C6H5O3N (P21): theory against experiment

### Volume
| source | value | notes |
|---|---|---|
| r²SCAN+rVV10 | 9.12 Å³/atom | calculated |
| lab | 9.62 Å³/atom | 200 K, diffraction |
| lab | 10.30 Å³/atom | 298 K, diffraction |